PBE run on Ti2RuIrO8 [Cmm2], -1% uniaxial strain along [010] finished: calculated E_gap = 0.00 eV
HSE06@PBE run on cubic Li₃Bi finished: calculated E_gap = 0.81 eV; vs measured: band gap = 0.7 eV (thermal gap)
PBE run on α-quartz SiO₂ [P3₁21, no. 152], +3% (112̄0) biaxial strain, out-of-plane dimension fixed finished: calculated E_gap = 5.48 eV; vs measured: unstrained SiO2 (quartz, P3121): band gap = 9.0 eV (approximate)
HSE06@PBE run on SrAl2ZrO6 [R32] finished: calculated E_gap = 5.52 eV
PBE run on KNi₂Se₂ [I4/mmm, no. 139], (001) in-plane biaxial strain of +2.4% finished: calculated E_gap = 0.00 eV; vs measured: unstrained KNi2Se2 (I4/mmm): band gap = 0 eV (metallic, no gap)
PBE0 run on SnCl₄ [P2/c, no. 13] finished: calculated E_gap = 4.39 eV
PBE run on Ta3VO10 [Amm2] finished: calculated E_gap = 2.00 eV
HSE06@PBE run on Mg₂Zn₄S₅Se [P3m1, no. 156] finished: calculated E_gap = 2.76 eV
r2SCAN+rVV10 run on Bi5SbTe9, sheet, +1% biaxial strain in its plane finished: calculated E_gap = 1.03 eV
PBE run on Cs2Te [P63/mmc] finished: calculated E_gap = 1.63 eV; vs measured: Cs2Te (Pnma): band gap = 3.3 eV
GW (G0W0@LDA) run on Sn₂S₃Se [P3m1, no. 156], (0001) in-plane biaxial strain of -1% finished: calculated E_gap = 0.82 eV
rev-vdW-DF2 run on Ti₂VCu₃ [P3m1, no. 156], at a pressure of 8 GPa finished: calculated E_gap = 0.00 eV
HSEsol run on FeSe [Fm3̄m, no. 225] (remark: not the ground state) finished: calculated E_gap = 0.00 eV
optB88-vdW run on LiAlS2 [R3m] finished: calculated E_gap = 1.62 eV
GW (G0W0@PBE) run on CuPt-ordered Ga₂PAs finished: calculated E_gap = 1.55 eV; vs measured: Ga2PAs (alloy, F-43m): band gap = 2.0 eV (300 K)
GLLB-SC run on MgGeN₂ [R3̄m, no. 166], uniaxial [0001] strain of -0.8% finished: calculated E_gap = 4.14 eV; vs measured: MgGeN2 (Pna21): band gap = 4.28 eV (film, optical transmittance)
HSE06@PBE run on MgTlH₃ [Pm3̄m, no. 221], (110) in-plane biaxial strain of +2% finished: calculated E_gap = 1.38 eV
AM05 run on RuIr [P-6m2] finished: calculated E_gap = 0.00 eV
LAK run on Bi₂FeAlO₆ [I4/m, no. 87] finished: calculated E_gap = 0.00 eV
PBEsol+D3(BJ) run on SnTe₂ [P6₃mc, no. 186] finished: calculated E_gap = 0.00 eV
r2SCAN+rVV10 run on paraguanajuatite (Bi₂Se₃), (0001) in-plane biaxial strain of +3% finished: calculated E_gap = 0.22 eV; vs measured: unstrained Bi2Se3 (R-3m): band gap = 0.3 eV (298 K)
PBEsol run on Hf₄O₇Te [Pmm2, no. 25] (remark: doubtful: the gap is so narrow that the bands may be crossed or inverted) finished: calculated E_gap = 0.03 eV
revTPSS run on Al₂Cu [P3̄m1, no. 164], (112̄0) in-plane biaxial strain of +3% finished: calculated E_gap = 0.00 eV; vs measured: unstrained Al2Cu (Al2Cu type, I4/mcm): band gap = 0 eV (a metal, no gap)
PBE run on Cs₂AgAsCl₆ [Fm3̄m, no. 225], in the Cs₂AgSbCl₆ lattice finished: calculated E_gap = 1.44 eV